Simulation summary

rhombohedral Sb, +0.75% uniaxial strain along [0001]; PET-OMat-S (machine-learned potential) (remark: without LO-TO splitting); highest Γ-point phonon frequency 149 cm⁻¹ [measured: unstrained Sb (A7 (Sb-I), R-3m): highest zone-centre phonon = 149.8 cm⁻¹ (300 K, Raman spectroscopy)]
GeSi3 [P2/m, monoclinic], +1% uniaxial strain along [100], other dimensions held; PET-OMAD-S (machine-learned potential) (remark: without LO-TO splitting); highest Γ-point phonon frequency 483 cm⁻¹ [measured: Si0.75Ge0.25 (diamond-type random alloy, Fd-3m): highest zone-centre phonon = 502 cm⁻¹ (film, 300 K, Raman scattering)]
Sr2SbPO6 [Fm-3m, cubic]; MACE-MPA-0 (machine-learned potential) (remark: without LO-TO splitting); highest Γ-point phonon frequency 746 cm⁻¹
alpha-GeTe, +1.5% uniaxial strain along [11-20]; PBE (remark: without LO-TO splitting); highest Γ-point phonon frequency 132 cm⁻¹ [measured: unstrained GeTe (rhombohedral, R3m): highest zone-centre phonon = 122 cm⁻¹ (A1 mode, Raman)]
Hf2GeSiO8 [I-4, tetragonal]; MACE-MPA-0 (machine-learned potential) (remark: without LO-TO splitting); highest Γ-point phonon frequency 805 cm⁻¹
W2MoO9 [Cmmm, orthorhombic]; PBE (remark: without LO-TO splitting); highest Γ-point phonon frequency 942 cm⁻¹
Na4MgTe2Cl2 [I4/mmm, tetragonal]; PBE (remark: without LO-TO splitting); highest Γ-point phonon frequency 284 cm⁻¹
LiAgIn2S4 [I-4]; PET-OMat-S (machine-learned potential) (remark: without LO-TO splitting); highest Γ-point phonon frequency 336 cm⁻¹
InGaSb2 [P3m1, trigonal]; PBE (remark: without LO-TO splitting); highest Γ-point phonon frequency 195 cm⁻¹
LiGd2ZnIn2 [P-6m2]; PET-OMat-S (machine-learned potential) (remark: without LO-TO splitting); highest Γ-point phonon frequency 374 cm⁻¹
Hg4SSeTe2 [Amm2, orthorhombic]; PET-MAD-S 1.6+D3(BJ) (machine-learned potential) (remark: without LO-TO splitting); highest Γ-point phonon frequency 231 cm⁻¹
4H-SiC [P6_3mc, hexagonal], -3% uniaxial strain along [0001]; PBEsol (remark: without LO-TO splitting); highest Γ-point phonon frequency 951 cm⁻¹ [measured: unstrained SiC (3C (zinc blende), F-43m): highest zone-centre phonon = 797.5 cm⁻¹ (292 K, FTIR reflectance)]